Computed values

Crystal	Symmetry	Theory	Remark	Atomic volume [Å^3/atom]	experiment
rock salt LaAs	-	MACE-MPA-0 (machine-learned potential)	-	29.8	volume 29.09 Å³/atom (diffraction)
ordered Cd0.5Zn0.5S	R3m	PET-OMAD-S (machine-learned potential)	-	21.9	-
PbSiC2	P3m1	GGA-PBEsol	-	13.9	-
ordered Hf0.25Zr0.5Ti0.25O2	Pmm2	GGA-PBE	-	11.1	-
Ni3O4	Fd-3m	GGA-PBEsol	-	9.2	-
titanium tungsten niobium silicide (Ti2WNbSi4)	Pmm2	r²SCAN	-	15.0	-
TaIrTe4	Pmn21	PET-MAD-S 1.6+D3(BJ) (machine-learned potential)	-	26.4	-
Ni2InSn	Fm-3m	vdW-DF-C09	-	15.4	-
CsGeCl3	P21/m	GGA-PBEsol	-	32.6	-
SnSeS	P1	PBE+D3(BJ)	-	24.1	-
ordered BiSbSe1.5Te1.5	Cm	GGA-PBE	-	33.2	-
rock salt TiC	Fm-3m	SevenNet-0 (machine-learned potential)	-	10.2	volume 10.13 Å³/atom (diffraction)
chalcopyrite TlCuSe2	-	WC	-	26.0	volume 24.81 Å³/atom (diffraction)
ordered In0.2Ga0.4Al0.4As0.2Sb0.8	C2	GGA-PBEsol	-	28.6	-
Ge3C	P3m1	PET-OMAD-S (machine-learned potential)	-	16.8	-
wolframite-type TaScO4	-	GGA-PBE	-	11.9	-
ordered LaMg1.5Cd2.5	Amm2	GGA-PBEsol	-	25.1	-
hafnium zirconium carbide (Hf2ZrC3)	Immm	GGA-PBEsol	-	12.4	-
ordered In0.5Ga0.5P0.75As0.25	Amm2	r²SCAN	-	23.6	-
ferroelectric TaLiO3	-	MACE-MPA-0 (machine-learned potential)	-	10.9	volume 10.57 Å³/atom (293 K, diffraction)
antifluorite Na2O	-	GGA-PBE	-	14.6	volume 14.25 Å³/atom (diffraction)
InSb3Te6	Cm	rev-vdW-DF2	-	32.3	-
intermetallic LaAlRu	Imma	GGA-PBE	-	20.2	-
intermetallic TiAl	P4/nmm	PET-OMat-S (machine-learned potential)	-	16.6	-
CSi3	P3m1	DFT-LDA	-	14.4	-
chalcopyrite InCuSe2	I-42d	GGA-PBEsol	-	24.1	volume 24.26 Å³/atom (diffraction)
Cu3Au-type Au3Pd	-	PET-MAD-S 1.6 (machine-learned potential)	-	17.1	-
Fe2Co3Mn3	Pmmm	GGA-PBE	doubtful	10.8	-
indium telluride (In2Te5)	I4/m	GGA-PBEsol	-	33.2	In2Te5 (C2/c): volume 35.19 Å³/atom (diffraction)
SrBiS2F	P4/nmm	optB88-vdW	-	23.4	volume 22.98 Å³/atom (300 K, diffraction)
Te2Se	C2	PBEsol+D3(BJ)	doubtful: it relaxed to a cell whose proportions differ from the given one's by over 8%	27.0	-
CaSeO3	Pnma	PET-MAD-S 1.6+D3(BJ) (machine-learned potential)	-	14.2	-